crystal, symmetry, case, functional, computed smallest valence-to-conduction band gap at the same k-point [eV], expt.
B1 zinc oxide, -, -, PBEsol+U, 2.343, "ZnO (wurtzite, P63mc): band gap 3.37 eV"
sphalerite-type cadmium telluride, -, +0.8% uniaxial strain parallel to [110], HSE06, 1.539, "unstrained CdTe (zincblende, F-43m): band gap 1.43 eV (298 K)"
InBN2, P-4m2, -, B3LYP, 2.456, -
zinc-blende beryllium telluride, -, -, PBEsol, 3.588, "smallest direct gap 4.1 eV (zinc blende, 300 K, optical reflection)"
diamond cubic silicon, -, at 3 GPa, SCC-DFTB (tight binding), 1.586, "Si (Fd-3m) at ambient pressure: smallest direct gap 3.4 eV (298 K, at Γ)"
KMgP, P4/nmm, -, PBE, 1.727, -
alpha-magnesium hydride, P42/mnm, under +6.75% shear between [001] and [100], WC, 4.247, -
Ca2ZnN2, I4/mmm, -, PBE, 1.060, "smallest direct gap 1.9 eV (crystalline Ca2ZnN2, powder)"
2H-silicon carbide, P63mc, +3% isotropic strain within the (10-10) plane, r2SCAN, 4.339, "unstrained SiC (cubic, F-43m): smallest direct gap 6.0 eV (300 K)"
perovskite barium stannate, -, at 20 GPa, HSE06@PBE, 4.449, "BaSnO3 (cubic perovskite, Pm-3m) at ambient pressure: smallest direct gap 3.1 eV (single crystal, optical transmission)"
NaCl-type thallium bromide, -, -, GW (G0W0@PBE), 3.087, TlBr (Pm-3m): smallest direct gap 3.05 eV (optical)
low quartz (silica), -, "(0001)-plane biaxial strain: +2%, cell clamped out of plane", PBEsol, 5.920, "unstrained SiO2 (P42/mnm): optical gap 8.75 eV (single crystal, 290 K, optical absorption threshold)"
zinc germanium nitride, R-3m, -, PBEsol, 1.023, "ZnGeN2 (orthorhombic, Pna21): band gap 3.3 eV"
ordered Ga0.5Al0.5Sb, P-4m2, +2.4% isotropic strain within the (001) plane, HSE06@PBE, 0.726, -
diamond (carbon), -, +1% isotropic strain within the (001) plane, GLLB-SC, 6.647, "unstrained C (diamond, Fd-3m): smallest direct gap 7.3 eV"
zinc-blende indium phosphide, -, at 2 GPa, GW (G0W0@PBE), 1.381, InP (F-43m) at ambient pressure: band gap 1.35 eV (300 K)
ordered Sc0.5Al0.5N, P3m1, -, PBE0, 5.354, -
TiSiC2, R3m, +2% uniaxial strain parallel to [1-100], r2SCAN0, 3.128, -
ordered Cd0.5Zn0.5S, P3m1, -, PBEsol, 1.312, -
α-beryllium sulfate, -, -2.4% isotropic strain within the (001) plane, GLLB-SC, 11.52, -
epsilon-FeSi, P213, at 4.5 GPa, r2SCAN+rVV10, 0.329, "FeSi (P213) at ambient pressure: smallest direct gap 0.08 eV (single crystal, 4.2 K, infrared reflectivity and THz spectroscopy)"
half-Heusler niobium iron antimonide, -, -, HSE06, 2.136, -
rock-salt calcium oxide, Fm-3m, at 8 GPa, GW (G0W0@PBE), 6.323, "CaO (Fm-3m) at ambient pressure: smallest direct gap 7.08 eV (assigned to Γ though others put the least direct gap at X, at an unstated temperature)"
NaN3, R-3m, -, WC, 4.441, -
MgZnTe2, P-4m2, -, PBE+D3, 1.500, -
rock-salt strontium telluride, -, -, GW (G0W0@LDA), 3.578, smallest direct gap 3.6 eV (optical spectroscopy)
B2NAs, P-4m2, +1% isotropic strain within the (100) plane, HSE06, 0.732, -
Al3NP2, P3m1, -, B3LYP, 1.383, -
rock-salt cesium fluoride, Fm-3m, -, PBE, 5.590, -
lithium arsenide, P63/mmc, -, RPBE, 1.596, -
boron nitride, P-6m2, "(0001)-plane biaxial strain: -4.5%, cell clamped out of plane", HSE03, 5.965, "BN (hexagonal (h-BN), P63/mmc): smallest direct gap 6.45 eV (film, doped, 300 K, photocurrent excitation spectroscopy)"
thallium indium disulfide-II, -, -, HSE06@PBE, 1.730, "TlInS2 (monoclinic layered, C2/c): smallest direct gap 2.28 eV (300 K, optical measurements)"